double perovskite Ba2FeMoO6 (space group Fm-3m), -2.4% (110) biaxial strain
functional: WC
calculated band gap: 0.00 eV

MgSnSe2 (space group P-6m2)
functional: HSE03
calculated band gap: 0.00 eV

Ag6BiSbO8 (space group R3)
functional: r2SCAN meta-GGA
calculated band gap: 0.00 eV

S4Te2Ti3 (space group P-3m1)
functional: r²SCAN+D3(BJ)
calculated band gap: 0.00 eV

O6PbSrTi2 (space group P4/mmm), at 2 GPa
functional: r2SCAN meta-GGA
calculated band gap: 2.34 eV
lab value: Pb0.5Sr0.5TiO3 (alloy): optical gap = 3.55 eV (film)

OPbSe2Sr (space group Pnma)
functional: GGA-PBEsol
remark: doubtful: the gap is so narrow that the bands may be crossed or inverted
calculated band gap: 0.09 eV

Ag8Tl (space group I4/mmm)
functional: BEEF-vdW
calculated band gap: 0.00 eV

VNi5Cu2 (space group I4/mmm), +2.4% biaxial strain in the (001) plane
functional: LAK
calculated band gap: 0.00 eV

InO4ScZn (space group R3m), +2% (0001) biaxial strain
functional: HSE06 hybrid DFT
calculated band gap: 3.31 eV

PdIn2 (space group I4/mcm)
functional: optB88-vdW
calculated band gap: 0.00 eV

Pb2SeSn2Te3 (space group Cmmm), at 3 GPa
functional: GGA-PBEsol
calculated band gap: 0.00 eV

Cd3MnS3Se (space group Amm2), ε_biax = +2% in the (001) plane, all other strains zero
functional: HSE06 hybrid DFT
calculated band gap: 1.84 eV

A15 AuV3, -0.75% (111) biaxial strain
functional: HSE06 hybrid DFT
calculated band gap: 0.00 eV
lab value: unstrained AuV3 (A15, Pm-3n): band gap = 0 eV (a metal, no gap)

Al3Ga2P8Sc3 (space group Cmm2)
functional: PBEsol0
calculated band gap: 2.28 eV

KLi3O12Ta4 (space group Im-3)
functional: HSE06 hybrid DFT
calculated band gap: 4.01 eV

O4TiZr (space group I4_1md), at 9 GPa
functional: HSE06 hybrid DFT
calculated band gap: 4.02 eV
lab value: O4TiZr (alloy, Pbcn) at ambient pressure: band gap = 3.65 eV (diffuse reflectance at room temperature)

AuRbSe (space group Cmcm), ε_biax = +2% in the (001) plane, all other strains zero
functional: r2SCAN meta-GGA
calculated band gap: 2.11 eV

Ti2RuSi2 (space group P4/mbm), -0.8% uniaxial strain along [100]
functional: HLE17
calculated band gap: 0.00 eV

parawollastonite-type CdO3Si, uniaxial strain ∥ [010]: -2%
functional: HSE06 hybrid DFT
calculated band gap: 4.43 eV
lab value: unstrained CdO3Si (P21/c): band gap = 5.1 eV (powder, 10 K, synchrotron UV-VUV luminescence excitation edge)

cubic Hf3N4 (space group I-43d), +2.4% uniaxial strain along [111], other dimensions held
functional: HISS
calculated band gap: 2.46 eV
lab value: unstrained Hf3N4 (I-43d): band gap = 2.05 eV (soft X-ray absorption and emission spectroscopy)

Pd4Ag (space group R-3m)
functional: vdW-DF3-opt1
calculated band gap: 0.00 eV

L12 Pt3Ti, uniaxial strain ∥ [001]: +0.5%
functional: HSE06 hybrid DFT
calculated band gap: 0.00 eV

ZnHfO3 (space group R-3), at 6 GPa
functional: HSE06@PBE
calculated band gap: 6.02 eV

HfZr2TiN4 (space group Pmm2)
functional: HSE06 hybrid DFT
calculated band gap: 0.00 eV